First-principles data

crystal, space group, system, expt., method, result
In3GaTeSe3, R3m, -, -, HSE06+D3, lattice constant a 4.032 Å; lattice constant c 51.54 Å; density 5.345 g/cm³; mean distance to the nearest neighbour 2.651 Å; shortest distance from Se to its first shell of neighbours 2.548 Å; longest distance from Se to its first shell of neighbours 2.642 Å
orthorhombic Al3Ru5, Cmmm, -, -, GGA-PBEsol, lattice constant a 5.984 Å; lattice constant b 8.431 Å; lattice constant c 4.245 Å; density 9.091 g/cm³; mean distance to the nearest neighbour 2.582 Å
rhombohedral Ti3Y5N8, R-3m, -, -, r²SCAN, lattice constant a 6.541 Å; lattice constant c 16.13 Å; density 5.838 g/cm³; mean distance to the nearest neighbour 2.266 Å; shortest distance from Y to its first shell of neighbours 2.322 Å; longest distance from Y to its first shell of neighbours 2.427 Å
orthorhombic Al2NiCo, Pmma, -, -, r²SCAN, lattice constant a 4.041 Å; lattice constant b 2.809 Å; lattice constant c 8.099 Å; density 6.199 g/cm³; mean distance to the nearest neighbour 2.451 Å; shortest distance from Co to its first shell of neighbours 2.444 Å
MgIr2Sn2, Pmmn, -, -, r²SCAN, lattice constant a 4.317 Å; lattice constant b 4.460 Å; lattice constant c 9.763 Å; density 11.42 g/cm³; mean distance to the nearest neighbour 2.695 Å
K2NiF4-type dicalcium silicate, I4/mmm, at 4 GPa, "Ca2SiO4 (K2NiF4 type, I4/mmm): a = 3.564, c = 11.66 Å (synthesized at 22-26 GPa, powder X-ray diffraction); Ca2SiO4 (α') at ambient pressure: density 3.31 g/cm³", HSE, lattice constant a 3.541 Å; lattice constant c 11.57 Å; density 3.941 g/cm³; mean distance to the nearest neighbour 1.928 Å; shortest distance from Si to its first shell of neighbours 1.771 Å; longest distance from Si to its first shell of neighbours 1.800 Å
tetragonal Sr2Pd4As3Pb, P-4m2, -1.5% biaxial strain in the (110) plane, -, r²SCAN, lattice constant a 4.471 Å; lattice constant c 10.49 Å; density 8.187 g/cm³; mean distance to the nearest neighbour 2.701 Å; shortest distance from Pd to its first shell of neighbours 2.443 Å; longest distance from Pd to its first shell of neighbours 2.713 Å
Cu2CdGeSe2Te2, C2, -2.4% biaxial strain in the (010) plane, -, HSE, lattice constant a 12.62 Å; lattice constant b 6.169 Å; lattice constant c 5.844 Å; density 5.913 g/cm³; mean distance to the nearest neighbour 2.480 Å; shortest distance from Se to its first shell of neighbours 2.392 Å
orthorhombic TiReSe4, Cmmm, -, -, r²SCAN, lattice constant a 8.552 Å; lattice constant b 8.741 Å; lattice constant c 3.474 Å; density 7.034 g/cm³; mean distance to the nearest neighbour 2.481 Å
monoclinic SnGaBa2As, P2_1/m, -, -, r²SCAN, lattice constant a 7.994 Å; lattice constant b 4.630 Å; lattice constant c 10.22 Å; density 4.949 g/cm³; mean distance to the nearest neighbour 2.778 Å; β of the conventional cell 107.4 °
trigonal Al4Ga3InSe8, P3m1, -, -, HSE06+D3, lattice constant a 3.778 Å; lattice constant c 33.44 Å; density 4.273 g/cm³; mean distance to the nearest neighbour 2.474 Å
orthorhombic aluminum selenide, Pna2_1, at 6 GPa, "Al2Se3 (defect wurtzite, P63mc) at ambient pressure: density 3.91 g/cm³", r²SCAN, lattice constant a 6.341 Å; lattice constant b 10.89 Å; lattice constant c 11.64 Å; density 4.805 g/cm³; mean distance to the nearest neighbour 2.383 Å; shortest distance from Se to its first shell of neighbours 2.310 Å
tetragonal GaNi6Mn, P4/mmm, -, -, GGA-PBEsol, lattice constant a 3.526 Å; lattice constant c 6.987 Å; density 9.113 g/cm³; mean distance to the nearest neighbour 2.477 Å; shortest distance from Ni to its first shell of neighbours 2.472 Å; longest distance from Ni to its first shell of neighbours 2.493 Å
tetragonal hafnium oxide, P4_2/nmc, -, HfO2 (phase not stated): density 10.2 g/cm³, HSE, lattice constant a 3.556 Å; lattice constant c 5.152 Å; density 10.73 g/cm³; mean distance to the nearest neighbour 2.053 Å; shortest distance from O to its first shell of neighbours 2.053 Å; longest distance from O to its first shell of neighbours 2.576 Å
Pb2BO3Br, P321, -, "a = 4.96, c = 6.733 Å", r²SCAN, lattice constant a 4.996 Å; lattice constant c 6.767 Å; density 6.279 g/cm³; mean distance to the nearest neighbour 1.934 Å
rhombohedral selenium, R-3m, at 8 GPa, Se (phase not stated) at ambient pressure: density 4.79 g/cm³ (given as specific gravity), r2SCAN+D3(BJ), lattice constant a 3.211 Å; lattice constant c 14.48 Å; density 6.084 g/cm³; mean distance to the nearest neighbour 2.152 Å; shortest distance from Se to its first shell of neighbours 2.152 Å; longest distance from Se to its first shell of neighbours 2.152 Å